Computed values

Formula & Symmetry & Theory & Remark & Maximum zone-center phonon frequency (no LO-TO splitting) [cm^-1] & lab value \\
\hline
Y4BiSbS4 & P4/mmm & PBEsol & without LO-TO splitting & 340 & - \\
fluorite-type SiO$_{2}$ & No. 225 & PBEsol & without LO-TO splitting & 608 & SiO2 (P42/mnm): highest zone-centre phonon 966.2 cm⁻¹ (Raman) \\